DFT results

crystal & space group & case & observed & method & calculated widest DOS gap near the Fermi level E$_F$ [eV] & calculated energy gap between occupied and unoccupied states [eV] \\
\hline
delafossite AgInO$_2$ & R$\bar{3}$m & Mg replacing In, 25% Mg substitution & undoped AgInO2 (3-layer polytype, R-3m): band gap = 2.05 eV (powder, diffuse reflectance) & DFT-PBE & 0.908 & 0.000 \\